Simulation summary

Cs$_6$OSe$_2$ (P$\bar{3}$m1), same cell size and shape as Cs$_6$OPo$_2$ | r2SCAN+D3(BJ) | calculated band gap 1.96 eV
MgGa$_4$O$_7$ (C2/c) | DFT (r2SCAN) | hole mass (harmonic mean over directions) 1.387 m_e
ordered Sc<sub>2</sub>Hf<sub>0.5</sub>Ti<sub>0.5</sub>Co<sub>3</sub> (I4/mmm) | DFT (PBEsol) (remark: without LO-TO splitting) | highest zone-center phonon 300 cm-1
K$_2$LiIrCl$_6$ (I4/m) | DFT (LDA) (remark: doubtful: it includes the strain energy of another functional's geometry) | formation energy -1.55 eV/atom
stannite Cu$_2$CdGeSe$_4$ (I$\bar{4}$2m), +1.6% strain along [100], no Poisson relaxation | hybrid DFT (HSE06) | calculated smallest direct gap 0.808 eV [experimental value: unstrained Cu2CdGeSe4 (tetragonal stannite, I-42m): band gap 1.2 eV (single crystal, 300 K, optical absorption)]
GaO (Immm) | DD-PBE0 | calculated smallest direct gap 3.419 eV
Ta$_4$Pt (R$\bar{3}$m) | PET-OMat-S (machine-learned potential) | bulk modulus 210 GPa
Li$_3$YSc$_2$S$_3$Te$_3$ (P31m) | PET-MAD-S 1.6 (machine-learned potential) | bulk modulus 43 GPa
Sc$_3$As$_2$Se (Immm) | PET-OMAD-S (machine-learned potential) | shear modulus (Hill average) 53.78 GPa | Young's modulus (Hill average) 133.5 GPa | Poisson's ratio (Hill average) 0.242 | longitudinal speed of sound in a polycrystal 5.567 km/s | transverse speed of sound in a polycrystal 3.250 km/s | elastic Debye temperature 396.9 K
LaPtI (P$\bar{3}$m1), (0001) plane strained biaxially by +0.75% | r2SCAN+D3(BJ) | volume 32.7 Å³/atom
Ta$_5$Cr (P4/mmm) | DFT (PBEsol) (remark: without LO-TO splitting) | highest zone-center phonon 228 cm-1
VMnAl$_2$ (F$\bar{4}$3m), -3% strain along [110], no Poisson relaxation | hybrid DFT (HSE06) | calculated smallest direct gap 0.676 eV | energy relative to the unstrained cell 9.672 meV/atom | uniaxial stress, positive in tension -8.947 GPa
CsK2RbAu2P2 (Pm), -2% biaxial strain in the (001) plane | DD-RSH-CAM | calculated band gap 1.90 eV
InGaAs$_2$ (P3m1), same cell size and shape as InGaSb$_2$ | hybrid DFT (HSE06) | calculated band gap 0.00 eV [experimental value: unstrained Ga0.5In0.5As (alloy, F-43m): band gap 0.81 eV]
InGa$_5$P$_3$As$_3$ (P3m1) | DFT (PBEsol) | shear modulus (Hill average) 41.94 GPa | Young's modulus (Hill average) 105.4 GPa | elastic constant C11 132.1 GPa | elastic constant C12 47.10 GPa | elastic constant C13 32.67 GPa
Ag$_3$TiF$_7$ (R3m) | DFT (r2SCAN) | mean electronic relative permittivity 3.447 | long-wavelength refractive index (mean over directions) 1.857